Calculated properties

When Hf5NbN6 (space group C2/m) is calculated with PBEsol, the ρ_calc is 13.13 g cm⁻³, the decomposition energy (negative if stable) is 28 meV per atom and the DOS(EF) is 0.29 per eV per atom.
We ran r2SCAN on Hg8Bi (space group P-1) and found that its ρ_calc is 12.00 g cm⁻³, its cohesive energy of the solid is 0.64 eV atom⁻¹ and its DOS(EF) is 0.32 per eV per atom.
When the Bi4Sb2Zn3(101) surface (space group P-1, no. 2) is calculated with PBEsol (remark: perhaps lowered by a distortion), the specific surface energy is 0.35 J m-2.
When the LaO4ScSr(001) surface (space group Cmc21, no. 36) is calculated with r2SCAN, the specific surface energy is 1.05 J m-2.
When La4Mg (space group I4/mmm, no. 139) is calculated with r2SCAN+rVV10, the modulus of rigidity is 19 GPa and the Young's modulus (Y) is 47 GPa.
We ran a hybrid's calculation of manganese's light (HSE06 ΔSCF on r2SCAN+U's structure, scaled to measurement) on dolomite (calcium magnesium carbonate) and found that its Mn²⁺ photoluminescence (PL) energy is 1.832 eV.
We ran the study of a defect (r2SCAN+rVV10, against HSE06's band edges) on Pd_In in In2SnTe (space group I-42d, no. 122) and found that its ΔHf of the defect at EF = E_VBM + Eg/2 in its most favorable growth limit is 2.40 eV.
We ran r2SCAN on MgZr2In5 (space group P4/mmm) and found that its atomic volume is 21.9 Å3/atom.
We ran HSE06+D3 on Hg2CdZnS4 (space group I-4) and found that its calculated minimum direct band gap is 1.51 eV, its bandgap calculated with spin–orbit coupling (SOC) is 1.50 eV, its ρ_calc is 6.32 g cm⁻³ and its decomposition energy (negative if stable) is 10 meV per atom.
We ran r2SCAN+rVV10 on O5SnSr3 (space group I4/mcm, no. 140) and found that its formation energy per atom is -2.61 eV atom⁻¹.
When the (102) surface of Ba8Ta7ReO16N8 (space group P4mm) is calculated with r2SCAN, the specific surface energy is 1.34 J m-2.
When interstitial Li in MgBeSn2P4 (space group I-4) is calculated with a hydrogen-like model (on r2SCAN's band mass) (remark: a hydrogen-like estimate), the donor energy level below the bottom of the conduction band is 0.03 eV and the deepest defect level measured from the nearest band edge is 0.03 eV.
When HoRh6Sb4 (space group P-6m2, no. 187) is calculated with r2SCAN (remark: 4f moments left out), the magnetic moment is 0.00 μB/atom.
When MgTeO4 (space group P2/c) is calculated with G0W0 with spin-orbit coupling, the calculated electronic band gap is 4.56 eV.
When the GeSi2V5(213) surface (space group I4/mcm, no. 140) is calculated with r2SCAN, the specific surface energy is 2.32 J m-2.
We ran r2SCAN on Mo3Pd13 (space group Amm2, no. 38) and found that its ρ_calc is 11.63 g cm⁻³, its decomposition energy (negative if stable) is 37 meV per atom, its cohesive energy of the solid is 4.44 eV atom⁻¹ and its DOS(EF) is 0.72 per eV per atom.
We ran r2SCAN on Y4Mg3Rh2 (space group P2/m) and found that its ρ_calc is 4.70 g cm⁻³, its decomposition energy (negative if stable) is 21 meV per atom, its cohesive energy of the solid is 4.07 eV atom⁻¹ and its DOS(EF) is 0.75 per eV per atom.
When Au8Ga (space group I4/mmm) is calculated with r2SCAN, the magnetic moment is 0.00 μB/atom.
When BiS5Se (space group P1, no. 1) is calculated with r2SCAN+rVV10, the incompressibility is 10 GPa.
When Ba3O (space group Cmme) is calculated with LDA, the formation energy per atom is -1.34 eV atom⁻¹.
We ran r2SCAN on the Be7Cd8MgP32Sn16(112) surface (space group P-4, no. 81) (remark: may be polar) and found that its specific surface energy is 0.87 J m-2.
We ran a Pourbaix diagram (r2SCAN+rVV10, with tabulated energies of ions and oxides) on Ba6OZn2 (space group P21/c, no. 14) (pH: 7) and found that its thermodynamic driving force for aqueous decomposition at pH 7 and a potential of 1.23 V is 5.33 eV atom⁻¹, its atomic fraction lost to dissolution or gas evolution at pH 7 and 1.23 V (excluding O and H) is 100 % and its V(O-containing solid products)/V(parent) at pH 7, E = 1.23 V is 0.0.
We ran HSEsol on Cd7Hg16Mg8S32Zn (space group I-42m, no. 121) and found that its atomic volume is 24.0 Å3/atom.
We ran an optimally tuned hybrid (PBE-based, with a spin-orbit correction) on Cu2AlBS4 (space group I-4) and found that its calculated lowest direct band gap minus fundamental band gap from the optimally tuned hybrid is 0.00 eV.
We ran r2SCAN+rVV10 on Br6O4Pr3Ta (space group P63/m, no. 176) and found that its formation energy per atom is -2.76 eV atom⁻¹.
When H_i in CdSb2Sn (space group I-42d, no. 122) is calculated with r2SCAN+rVV10, against HSE06's band edges, the formation energy of interstitial H⁺ with the Fermi level at the valence band maximum is 1.36 eV.
When CuGa2Li2 (space group R-3m, no. 166) is calculated with r2SCAN, the ρ_calc is 5.31 g cm⁻³, the decomposition energy (negative if stable) is 36 meV per atom, the cohesive energy of the solid is 2.82 eV atom⁻¹ and the DOS(EF) is 0.18 per eV per atom.
When Ag_i in Cd5O6Zn (space group C2/m, no. 12) is calculated with a hydrogen-like model (on r2SCAN's band mass) (remark: a hydrogen-like estimate), the donor energy level below the bottom of the conduction band is 0.00 eV and the deepest defect level measured from the nearest band edge is 0.00 eV.
When scheelite-type barium molybdate (space group I41/a, no. 88) is calculated with HSEsol, the calculated electronic band gap is 5.73 eV. Experimentally, it has an optical gap of 4.5 eV (scheelite, powder, ball-milled 5 h at 500 rpm, crystallite size 24 nm, UV-Vis absorption).
When the Ba5Rh2(100) surface (space group C2/c, no. 15) is calculated with RPBE, the DFT-RPBE adsorption energy E_ads of H is -0.36 eV, the ΔE_ads(CH3) at the RPBE level is 0.54 eV and the RPBE-calculated ΔE_ads(H) − ΔE_ads(CH3) is -0.90 eV.
When Rh3S8 (space group R-3, no. 148) is calculated with r2SCAN, the incompressibility is 108 GPa.
When zircon-type ScVO4 (space group I41/amd) is calculated with a search for hops corrected in HSE06 (with a learned potential, which alone relaxed some or all structures), the 3D migration barrier of interstitial H (HSE06) is 0.597 eV.